Calculated properties

revTPSS gives Mg<sub>7</sub>HgO<sub>8</sub> in Pmmm, no. 47 a computed bandgap of 1.43 eV.

HISS predicts that Au<sub>2</sub>Ga<sub>2</sub>S<sub>3</sub>Se in P3m1, no. 156 (under 3 GPa pressure) has a computed bandgap of 0.00 eV.

HSE predicts that A15 V3Ge in Pm-3n (+1.2% uniaxial strain along [110]) has a computed bandgap of 0.00 eV. Measurements on unstrained V3Ge (Pm-3n) find a band gap of 0 eV (a metal, no gap).

AM05+U gives 3R-CuAlO<sub>2</sub> (biaxial ε<sub>∥</sub> = +1%, (10-10) plane) a computed bandgap of 2.16 eV.